- Hf3Cu2AgS8 (R-3m): GGA-PBEsol lowest optical phonon at the zone centre (negative if imaginary) 43.62 cm⁻¹
- Mg-Mn-Co-Pt compound MgMnCoPt (P-42m): MACE-MPA-0 (machine-learned potential) bulk modulus 144 GPa
- beryllium manganese telluride BeMn<sub>3</sub>Te<sub>4</sub> (P-4m2): SevenNet-l3i5 (machine-learned potential) volume 29.7 Å³ per atom
- ordered Mg<sub>0.25</sub>Hg<sub>0.5</sub>Zn<sub>0.25</sub>Se (Aem2): GGA-PBEsol volume 26.5 Å³ per atom
- Cr-Pt-Ga compound CrPt<sub>6</sub>Ga (P4/mmm): OFR2 density of states within about 0.2 eV of the Fermi level 1.068 states/eV per atom, spin polarisation near the Fermi level 43.56 %, largest spin moment on one atom 2.808 μB
- barium copper indium sulfide BaCu<sub>3</sub>InS<sub>4</sub> (Ama2): AM05 (remark: doubtful: it includes the strain energy of another functional's geometry) formation energy -0.71 eV per atom
- platinum selenide Pt<sub>2</sub>Se<sub>3</sub> (R-3m): DFT-LDA (remark: doubtful: it includes the strain energy of another functional's geometry) formation energy -0.27 eV per atom
- TaZnCd2In3 (No. 12): r²SCAN calculated band gap 0.00 eV
- sodium niobium sulfide NaNbS<sub>2</sub> (P-6m2), -3% (0001) biaxial strain: r²SCAN+D3(BJ) electron effective mass 0.49 electron masses
- cubic Mn<sub>3</sub>Ga (Fm-3m), +1% (111) biaxial strain: MACE-MPA-0 (machine-learned potential) volume 12.6 Å³ per atom
- C<sub>10</sub>H<sub>3</sub>Br<sub>2</sub>Cl<sub>2</sub>IN<sub>2</sub> (P1), under 1 GPa: r²SCAN+rVV10 hole mass (harmonic mean over directions) 5.753 m_e
- NiCuPTe<sub>2</sub> (Cmc2<sub>1</sub>), in the unit cell of PtCuPTe<sub>2</sub>: GGA-PBEsol density of states within about 0.2 eV of the Fermi level 0.527 states/eV per atom
- α-ThSi2-type LaSi<sub>2</sub>: r²SCAN+D3(BJ) volume 21.4 Å³ per atom
- titanium selenide TiSe<sub>2</sub> (R-3m): DFT-LDA volume 20.7 Å³ per atom; vs lab value: TiSe2 (P-3m1): volume = 21.80 Å³/atom (diffraction)
- Mg2Al2Se5 (P-3m1), at 3 GPa: HSE06+D3 electron effective mass 0.37 electron masses
- Cr-Co compound CrCo<sub>2</sub> (Cmcm), (001)-plane biaxial strain: +2%, cell clamped out of plane: r²SCAN+rVV10 density of states within about 0.2 eV of the Fermi level 1.096 states/eV per atom, energy relative to the unstrained cell 17.36 meV/atom, mean in-plane stress, positive in tension 12.79 GPa
- SrMnSb2 (P4/nmm), +1.5% biaxial strain in the (001) plane, other dimensions held: PET-OMat-S (machine-learned potential) energy relative to the unstrained cell 2.631 meV/atom, mean in-plane stress, positive in tension 1.009 GPa
- CrB-type NbB (Cmcm): AM05 density of states within about 0.2 eV of the Fermi level 0.245 states/eV per atom, mean Fermi velocity 5.878 10⁵ m/s
- UNi5 (F-43m), +4.5% biaxial strain in the (111) plane: PET-OMat-S (machine-learned potential) volume 13.5 Å³ per atom
- Nb-Au compound NbAu (Pnma): DFT-LDA density of states within about 0.4 eV of the Fermi level 0.827 states/eV per atom
- Li7TaO6 (R3): PET-MAD-S 1.6+D3(BJ) (machine-learned potential) volume 9.0 Å³ per atom
- antiperovskite Cu<sub>4</sub>N: DFT-LDA density of states within about 0.2 eV of the Fermi level 0.332 states/eV per atom
- Ir8Pt (I4/mmm): PBEsol+SOC density of states within about 0.2 eV of the Fermi level 1.002 states/eV per atom
- In2GaAl2Sb5 (I-4m2): mBEEF formation energy -0.22 eV per atom